Task: estimate the SevenNet-0 (machine-learned potential) result for potassium hydrogen difluoride (space group C2/m) (in the unit cell of TlHF2).
Answer: shear modulus (VRH average) 6.62 GPa, Hill-averaged Young's modulus 16.25 GPa, elastic stiffness coefficient c11 19.13 GPa, elastic stiffness coefficient c12 3.39 GPa, elastic stiffness coefficient c13 4.95 GPa and elastic stiffness coefficient c33 25.67 GPa

Task: estimate the HISS result for HfCuSi2 (space group P4/nmm).
Answer: shear modulus (VRH average) 95.25 GPa, Hill-averaged Young's modulus 234.9 GPa, elastic stiffness coefficient c11 245.7 GPa, elastic stiffness coefficient c12 118.0 GPa, elastic stiffness coefficient c13 101.0 GPa and elastic stiffness coefficient c33 199.1 GPa

Task: estimate the MACE-MPA-0 (machine-learned potential) result for AuCoS2 (space group P63/mmc).
Answer: shear modulus (VRH average) 30.13 GPa, Hill-averaged Young's modulus 81.47 GPa, elastic stiffness coefficient c11 108.2 GPa, elastic stiffness coefficient c12 50.80 GPa, elastic stiffness coefficient c13 83.58 GPa and elastic stiffness coefficient c33 284.2 GPa

Task: estimate the PET-OMAD-S (machine-learned potential) result for Zn3Zr2Hf (space group I4/mmm) (ordered I4/mmm structure with 67% unlike-atom pairs).
Answer: shear modulus (VRH average) 36.61 GPa, Hill-averaged Young's modulus 99.20 GPa, highest phonon frequency at q = 0 for the cell used in the calculation 233.6 1/cm, energy relative to the ordered P4/mmm structure 0.213 meV atom⁻¹, Poisson's ratio (Voigt–Reuss–Hill average) 0.355 and longitudinal sound velocity v_l (polycrystalline) 4.318 km s⁻¹

Q: What does rev-vdW-DF2 give for BiInKH (space group P3m1)?
A: The shear modulus (VRH average) is 12.07 GPa, the Hill-averaged Young's modulus is 29.96 GPa, the elastic stiffness coefficient c11 is 51.95 GPa, the elastic stiffness coefficient c12 is 18.76 GPa, the elastic stiffness coefficient c13 is 10.09 GPa and the elastic stiffness coefficient c33 is 18.31 GPa.

Task: estimate the r2SCAN+rVV10 result for CO2 (space group Pa-3).
Answer: shear modulus (VRH average) 5.95 GPa, Hill-averaged Young's modulus 15.44 GPa, E − E(Cmce) -8.60 meV atom⁻¹ and Poisson's ratio (Voigt–Reuss–Hill average) 0.297
Measurements on it find a Young's modulus of 13.12 GPa (solid, 80 K) and a Poisson's ratio of 0.26 (80 K).

Q: What does optPBE-vdW give for HfSe2 (space group P63/mmc)?
A: The shear modulus (VRH average) is 15.65 GPa, the Hill-averaged Young's modulus is 40.36 GPa, the E − E(Pnma) is -79.93 meV atom⁻¹ and the Poisson's ratio (Voigt–Reuss–Hill average) is 0.290.

Task: estimate the PET-OMat-S (machine-learned potential) result for Co3NiPt2 (space group C2/m).
Answer: shear modulus (VRH average) 95.26 GPa, Hill-averaged Young's modulus 243.9 GPa, Poisson's ratio (Voigt–Reuss–Hill average) 0.280, longitudinal sound velocity v_l (polycrystalline) 4.779 km s⁻¹, S-wave velocity of the polycrystalline material 2.642 km s⁻¹ and θ_D from the mean sound velocity 375.8 K

Q: What does MACE-MPA-0 (machine-learned potential) give for Mn5B3 (space group I4/mcm)?
A: The shear modulus (VRH average) is 171.8 GPa, the Hill-averaged Young's modulus is 418.1 GPa, the elastic stiffness coefficient c11 is 473.3 GPa, the elastic stiffness coefficient c12 is 95.33 GPa, the elastic stiffness coefficient c13 is 163.6 GPa and the elastic stiffness coefficient c33 is 420.5 GPa.

Q: What does MACE-MPA-0 (machine-learned potential) give for SnCd4Se5 (space group I-4)?
A: The shear modulus (VRH average) is 4.52 GPa, the Hill-averaged Young's modulus is 13.01 GPa, the elastic stiffness coefficient c11 is 41.44 GPa, the elastic stiffness coefficient c12 is 33.82 GPa, the elastic stiffness coefficient c13 is 33.26 GPa and the elastic stiffness coefficient c33 is 44.14 GPa.

Q: What does SevenNet-l3i5 (machine-learned potential) give for Cr2Sc2CSi2 (space group C2/m) (remark: doubtful: it relaxed to a cell whose proportions differ from the given one's by over 8%)?
A: The shear modulus (VRH average) is 59.70 GPa, the Hill-averaged Young's modulus is 159.7 GPa, the Poisson's ratio (Voigt–Reuss–Hill average) is 0.338, the longitudinal sound velocity v_l (polycrystalline) is 7.420 km s⁻¹, the S-wave velocity of the polycrystalline material is 3.672 km s⁻¹ and the θ_D from the mean sound velocity is 508.6 K.

Task: estimate the DFT (PBEsol) result for AlNa2F5 (space group Immm) (in the unit cell of Ag2AlF5).
Answer: shear modulus (VRH average) 25.73 GPa, Hill-averaged Young's modulus 63.85 GPa, Poisson's ratio (Voigt–Reuss–Hill average) 0.241, longitudinal sound velocity v_l (polycrystalline) 5.253 km s⁻¹ and S-wave velocity of the polycrystalline material 3.071 km s⁻¹

Q: What does SevenNet-0 (machine-learned potential) give for Pt3Rh2Al (space group Cmmm)?
A: The shear modulus (VRH average) is 46.66 GPa, the Hill-averaged Young's modulus is 129.1 GPa, the Poisson's ratio (Voigt–Reuss–Hill average) is 0.384, the longitudinal sound velocity v_l (polycrystalline) is 4.013 km s⁻¹, the S-wave velocity of the polycrystalline material is 1.744 km s⁻¹ and the θ_D from the mean sound velocity is 239.1 K.

Q: What does MACE-MPA-0 (machine-learned potential) give for Ga4Au3AgO8 (space group R-3m)?
A: The shear modulus (VRH average) is 48.53 GPa, the Hill-averaged Young's modulus is 129.2 GPa, the elastic stiffness coefficient c11 is 183.8 GPa, the elastic stiffness coefficient c12 is 76.60 GPa, the elastic stiffness coefficient c13 is 80.92 GPa and the elastic stiffness coefficient c33 is 351.9 GPa.

Q: What does EAM (force field) give for PtFe7 (space group P4/mmm)?
A: The shear modulus (VRH average) is 88.92 GPa, the Hill-averaged Young's modulus is 233.0 GPa, the elastic stiffness coefficient c11 is 354.2 GPa, the elastic stiffness coefficient c12 is 93.70 GPa, the elastic stiffness coefficient c13 is 169.4 GPa and the elastic stiffness coefficient c33 is 267.2 GPa.

Task: estimate the EAM (force field) result for Ta3Ni (space group Pm-3n) (on the lattice of Ta3Pd).
Answer: shear modulus (VRH average) 39.45 GPa, Hill-averaged Young's modulus 106.2 GPa, elastic stiffness coefficient c11 216.7 GPa, elastic stiffness coefficient c12 64.90 GPa, elastic stiffness coefficient c44 24.63 GPa and Poisson's ratio (Voigt–Reuss–Hill average) 0.347

Task: estimate the EAM (force field) result for NiCo2 (space group C2/m).
Answer: shear modulus (VRH average) 69.19 GPa, Hill-averaged Young's modulus 183.8 GPa, Poisson's ratio (Voigt–Reuss–Hill average) 0.329, longitudinal sound velocity v_l (polycrystalline) 5.540 km s⁻¹, S-wave velocity of the polycrystalline material 2.800 km s⁻¹ and θ_D from the mean sound velocity 419.3 K

Q: What does PET-OMat-S (machine-learned potential) give for HfZn3Se2Br6 (space group P21/c)?
A: The shear modulus (VRH average) is 11.49 GPa, the Hill-averaged Young's modulus is 28.52 GPa, the Poisson's ratio (Voigt–Reuss–Hill average) is 0.241, the longitudinal sound velocity v_l (polycrystalline) is 2.658 km s⁻¹, the S-wave velocity of the polycrystalline material is 1.553 km s⁻¹ and the θ_D from the mean sound velocity is 166.2 K.

Q: What does PET-MAD-S 1.6 (machine-learned potential) give for CuZr3N (space group Cmcm)?
A: The shear modulus (VRH average) is 72.32 GPa, the Hill-averaged Young's modulus is 182.0 GPa, the Poisson's ratio (Voigt–Reuss–Hill average) is 0.258, the longitudinal sound velocity v_l (polycrystalline) is 5.631 km s⁻¹, the S-wave velocity of the polycrystalline material is 3.215 km s⁻¹ and the θ_D from the mean sound velocity is 416.4 K.

Task: estimate the MACE-MPA-0 (machine-learned potential) result for Co4V3TaGe4 (space group Pm).
Answer: shear modulus (VRH average) 69.70 GPa, Hill-averaged Young's modulus 187.2 GPa, Poisson's ratio (Voigt–Reuss–Hill average) 0.343, longitudinal sound velocity v_l (polycrystalline) 5.709 km s⁻¹, S-wave velocity of the polycrystalline material 2.789 km s⁻¹ and θ_D from the mean sound velocity 393.9 K

Q: What does DFT (r2SCAN) give for Zr3HfS6Se2 (space group R-3m) (in the unit cell of TiZr3S6Se2)?
A: The shear modulus (VRH average) is 30.92 GPa, the Hill-averaged Young's modulus is 77.17 GPa, the elastic stiffness coefficient c11 is 88.37 GPa, the elastic stiffness coefficient c12 is 27.33 GPa and the elastic stiffness coefficient c13 is 30.14 GPa.

Q: What does DFT (PBEsol) give for CuAlBr4 (space group I-4)?
A: The shear modulus (VRH average) is 6.97 GPa, the Hill-averaged Young's modulus is 16.67 GPa, the elastic stiffness coefficient c11 is 14.72 GPa, the elastic stiffness coefficient c12 is 1.78 GPa and the elastic stiffness coefficient c13 is 9.07 GPa.

Q: What does SevenNet-l3i5 (machine-learned potential) give for AlGa2ScN4 (space group I-4)?
A: The shear modulus (VRH average) is 72.39 GPa, the Hill-averaged Young's modulus is 188.8 GPa, the elastic stiffness coefficient c11 is 219.5 GPa, the elastic stiffness coefficient c12 is 129.9 GPa, the elastic stiffness coefficient c13 is 133.6 GPa and the elastic stiffness coefficient c33 is 213.9 GPa.

Q: What does EAM (force field) give for Co2TaMg (space group Fm-3m)?
A: The shear modulus (VRH average) is 35.63 GPa, the Hill-averaged Young's modulus is 98.18 GPa, the elastic stiffness coefficient c11 is 157.4 GPa, the elastic stiffness coefficient c12 is 122.0 GPa, the elastic stiffness coefficient c44 is 56.74 GPa and the Poisson's ratio (Voigt–Reuss–Hill average) is 0.378.